Formula  Space group  System  Theory  Remark  Atomic volume [Å³/atom]  lab value
ordered Mg0.5Zn0.5O  Pmc21, No. 26  -  r²SCAN+D3(BJ)-ATM  -  11.7  -
ordered PbGe0.5Sn0.5  Pmm2, No. 25  at 3 GPa  hybrid DFT (HSE06)  -  32.8  -
Na3AuSe2  R-3c  -  WC  -  25.9  -
SrPt2Al9  P6/mmm, No. 191  -  DFT-PBEsol  -  19.1  -
SrMgCdN2  I4mm, No. 107  -  DFT (LDA)  -  16.5  -
Li6Ag2B  Fm-3m, No. 225  -  PET-MAD-S 1.6 (machine-learned potential)  -  15.9  -
CaIn2O4  Fd-3m, No. 227  -  hybrid DFT (HSE06)  -  14.3  -
CoCu5  P2/m, No. 10  -  r²SCAN+rVV10  -  11.4  -
RbMg4PAs2  P4/mmm, No. 123  -  DFT (r2SCAN)  -  25.4  -
Y2GeCl2  C2/m, No. 12  -  rVV10  -  26.5  -
SrCa  R-3m  -  SOGGA11  -  58.2  -
BiTlF6  R-3  -  DFT (r2SCAN)  doubtful: it relaxed to a cell whose proportions differ from the given one's by over 8%  17.4  -
ScAgCuIn  F-43m, No. 216  -  SevenNet-l3i5 (machine-learned potential)  -  18.1  -
Al4N3P  P-43m, No. 215  -  PET-OMat-S (machine-learned potential)  -  12.9  -
ordered Sn0.25Si0.75  R-3m, No. 166  -  DFT-PBEsol  -  23.3  -
Zn2Cu  P4/nmm, No. 129  -2.4% biaxial strain in the (001) plane  DFT (r2SCAN)  -  13.1  -
Ag2Pd2Ni  P2/m, No. 10  -  EAM (force field)  -  15.0  -
Hf2N2Te  P63/mmc, No. 194  -  rev-vdW-DF2  -  16.2  -
CdZn3Hg2S5Se  Cm, No. 8  -  DFT (r2SCAN)  -  23.0  -
YScCu2  P4/mmm  -  DFT (r2SCAN)  -  18.8  -
Ba2N2Br  C2/c, No. 15  -2.4% uniaxial strain along [100]  hybrid DFT (HSE06)  -  24.9  -
YTiC  P4/nmm, No. 129  -  DFT-PBEsol  -  17.1  -
ordered In2.5Ga0.5Te2  C2/m, No. 12  -  DFT (LDA)  -  28.1  -
Co2Al2Si  P-3m1  +1% uniaxial strain along [0001]  DFT (r2SCAN)  -  12.7  -
CaY2O4  Cmcm  -  DFT-PBEsol  -  13.8  -
CaPbSeO6  P312  -  SevenNet-0 (machine-learned potential)  -  13.8  -
Hg2Al  P21/m  -  PET-OMAD-S (machine-learned potential)  -  21.0  -
ZrMoC2  R3m, No. 160  -  hybrid DFT (HSE06)  -  11.4  -
ordered Hg0.25Zn0.5Cd0.25S0.25Se0.75  Cm, No. 8  -0.75% biaxial strain in the (001) plane  BEEF-vdW  -  26.2  -
trigonal BaSi2  P-3m1, No. 164  -  PET-OMAD-S (machine-learned potential)  -  24.6  volume = 25.20 Å³/atom (diffraction)
SrMn2P2  P-3m1, No. 164  -  DFT (r2SCAN)  doubtful: it relaxed to a cell whose proportions differ from the given one's by over 8%  22.1  -
NaGaSi  P63/mmc, No. 194  -  mBEEF  -  22.7  -